First-principles data

We ran r²SCAN on Ra3Sn2O7 (I4/mmm) and found that its average volume per atom is 16 Å3/atom. When sodium cadmium sulfide (Na2CdS2) (P3m1, #156) is calculated with r2SCAN+rVV10, the average volume per atom is 22 Å3/atom. When calcium platinum oxide (CaPt3O6) (Cmmm, #65) is calculated with HSE, the average volume per atom is 12 Å3/atom. When B2 RhGa (Pm-3m) is calculated with r2SCAN+rVV10, the average volume per atom is 13 Å3/atom. Experiment gives it a volume of 13.55 Å³/atom (diffraction). When praseodymium tin hydride (PrSnH) (Cmcm, #63) is calculated with r²SCAN, the average volume per atom is 20 Å3/atom. When the Ni-Rh compound Ni2Rh (Immm, #71) is calculated with r²SCAN, the average volume per atom is 12 Å3/atom. When ordered Mg0.75Hg0.25S (P-43m, #215) is calculated with r²SCAN, the average volume per atom is 23 Å3/atom. We ran GGA-PBEsol on zirconium aluminum carbide (Zr4AlC3) (P63/mmc, #194) and found that its average volume per atom is 15 Å3/atom. We ran HSE on Ba8Ge7O24C (P1, #1) and found that its average volume per atom is 17 Å3/atom. We ran r2SCAN+rVV10 on β-distrontium silicate (P21/c, #14) and found that its average volume per atom is 14 Å3/atom. We ran r²SCAN on molybdenum chromium phosphide (MoCrP2) (P63/mmc, #194) and found that its average volume per atom is 14 Å3/atom. When calcium copper arsenide (CaCuAs2) (Pnma, #62) is calculated with r²SCAN, the average volume per atom is 20 Å3/atom. When VO(PO4) (P4/n) is calculated with r2SCAN+rVV10, the average volume per atom is 11 Å3/atom. Experiment gives VO(PO4) (Pnma) a volume of 11.87 Å³/atom (diffraction). We ran r²SCAN on V2Cu (Immm) (no spin) and found that its average volume per atom is 13 Å3/atom. When K2TcN3 (Cmcm) is calculated with r²SCAN, the average volume per atom is 20 Å3/atom. We ran r2SCAN+D4 on neodymium boride (NdB) (Cmcm, #63) and found that its average volume per atom is 21 Å3/atom. When the Ca-Bi compound Ca3Bi4 (Cmcm, #63) is calculated with r2SCAN+rVV10, the average volume per atom is 32 Å3/atom. When calcium tin fluoride (CaSnF6) (R-3, #148) is calculated with r²SCAN, the average volume per atom is 17 Å3/atom. When scandium sulfide (Sc4S3) (Cmcm, #63) is calculated with r²SCAN, the average volume per atom is 18 Å3/atom. We ran r2SCAN+rVV10 on Ga2TeSe2 (Cc, #9) and found that its average volume per atom is 27 Å3/atom. Experiment gives Ga2TeSe2 (I41md) a volume of 28.26 Å³/atom (diffraction). We ran r²SCAN on zirconium aluminum carbide (Zr5Al3C) (P63/mcm, #193) and found that its average volume per atom is 19 Å3/atom. When ordered Ca3Mg0.875Zn0.125O4 (Fmmm, #69) is calculated with r2SCAN0, the average volume per atom is 13 Å3/atom. When uranium zirconium carbide (UZrC2) (R-3m, #166) is calculated with GGA-PBEsol, the average volume per atom is 14 Å3/atom. When palladium gold antimonide (Pd12Au3Sb) (Im-3m, #229) is calculated with r²SCAN, the average volume per atom is 16 Å3/atom.